{"compound": "NaSmTe2", "space_group": "R-3m", "method": "r²SCAN", "V/N [Å³/atom]": 32.8}
{"compound": "PdZrF6", "space_group": "R-3", "method": "r2SCAN+rVV10", "elongation of the Wulff shape": 1.09, "flatness of the Wulff construction": 1, "Wulff area ratio A_{hkl}/A_total for the dominant form [%]": 66, "Wulff-averaged surface energy [J m⁻²]": 0.54, "5 nm particle formation energy [eV per atom]": -2.963, "sphericity (Wulff construction)": 0.90}
{"compound": "tetragonal Pr3Si6N11", "space_group": "P4bm", "method": "r2SCAN+rVV10", "remark": "4f levels left out", "calculated band gap E_g [eV]": 3.32}
{"compound": "scheelite-type BaMoO4", "method": "r2SCAN+rVV10", "elongation of the Wulff shape": 1, "flatness of the Wulff construction": 1.16, "Wulff area ratio A_{hkl}/A_total for the dominant form [%]": 46, "Wulff-averaged surface energy [J m⁻²]": 0.64, "5 nm particle formation energy [eV per atom]": -2.717, "sphericity (Wulff construction)": 0.934}
{"compound": "Ba2NbF8", "space_group": "Cm", "method": "r²SCAN", "ρ_calc [g/cc]": 5.08, "energy above the convex hull of competing phases [meV atom⁻¹]": 55, "atomisation energy per atom [eV per atom]": 5.37}
{"compound": "CuSbAs2", "space_group": "P21/c", "method": "r²SCAN", "B_0 [GPa]": 65}
{"compound": "tetragonal Ba3Hf2O7", "space_group": "I4/mmm", "method": "r2SCAN (on a learned potential's structures, which DFT didn't relax again where its forces were small, with any size correction from that potential's own relaxations)", "V_O hopping barrier E_mig for the easiest percolating pathway [eV]": 0.81}
{"compound": "rhombohedral Ni7MnS16", "space_group": "R-3", "method": "r²SCAN", "V/N [Å³/atom]": 15.7}
{"compound": "hexagonal Ti4SiN3", "space_group": "P63/mmc", "method": "r²SCAN", "ρ_calc [g/cc]": 4.99, "energy above the convex hull of competing phases [meV atom⁻¹]": 32, "atomisation energy per atom [eV per atom]": 6.34, "D(E_F) [per eV per atom]": 0.45}
{"compound": "Nd2Ga2Te", "space_group": "R-3m", "system": "(01-15) surface", "method": "r²SCAN", "work function [eV]": 3.59}
{"compound": "orthorhombic LaPdIn2", "space_group": "Cmcm", "system": "(021) facet", "method": "r²SCAN", "work function [eV]": 3.41}
{"compound": "Li4Ir", "space_group": "P4/mcc", "method": "r2SCAN+rVV10", "ρ_calc [g/cc]": 4.29, "energy above the convex hull of competing phases [meV atom⁻¹]": 99, "atomisation energy per atom [eV per atom]": 2.84, "D(E_F) [per eV per atom]": 0.27}
{"compound": "monoclinic Ti3SnO8", "space_group": "P2", "method": "r²SCAN", "B_0 [GPa]": 217}
{"compound": "tetragonal Cd8Zn23PdTe32", "space_group": "P-42m", "method": "r2SCAN+rVV10", "formation energy from the elements [eV per atom]": -0.49}
{"compound": "triclinic Pb5Ti5O14", "space_group": "P1", "method": "r2SCAN+U", "shear modulus μ [GPa]": 33, "elastic modulus (E) [GPa]": 83}
{"compound": "monoclinic AgPtTeO6", "space_group": "C2/c", "method": "r²SCAN", "calculated band gap E_g [eV]": 0.11}
{"compound": "tetragonal Sr2OTe", "space_group": "P4/nmm", "method": "r²SCAN", "calculated band gap E_g [eV]": 2.40}
{"compound": "orthorhombic YOsB4", "space_group": "Pbam", "system": "(041) facet", "method": "r2SCAN+rVV10", "work function [eV]": 4.32}
{"compound": "orthorhombic Ga2Al4O8(O2)", "space_group": "Pnnm", "system": "Hg substitutional on Al (Hg_Al)", "method": "the study of a defect (r2SCAN, along one configuration coordinate)", "FWHM of the defect emission band at 300 K [eV]": 0.98, "Huang–Rhys parameter S of the defect center": 18.6}
{"compound": "Ba2ZnMoO6", "space_group": "Fm-3m", "method": "r²SCAN", "ρ_calc [g/cc]": 6.62, "energy above the convex hull of competing phases [meV atom⁻¹]": -6, "atomisation energy per atom [eV per atom]": 5.41}
{"compound": "A15 Nb3Pt", "space_group": "Pm-3n", "system": "no spin", "method": "r2SCAN+rVV10", "V/N [Å³/atom]": 17.1, "measured": "Nb3Pt (Pm-3n): volume 17.16 Å³/atom (diffraction)"}
{"compound": "tetragonal ZrMoN", "space_group": "P4/nmm", "system": "(001) facet, sites: 1", "method": "RPA, on RPBE's structures", "E_ads(Cl) from the RPA [eV]": -1.35}
{"compound": "hexagonal Y3Pd2Ag3", "space_group": "P-62m", "system": "(20-21) facet", "method": "r2SCAN+rVV10", "specific surface energy [J m⁻²]": 1.28}
{"compound": "orthorhombic Ti2FeRu3Rh2B2", "space_group": "Pbam", "method": "r²SCAN", "formation energy from the elements [eV per atom]": -0.62}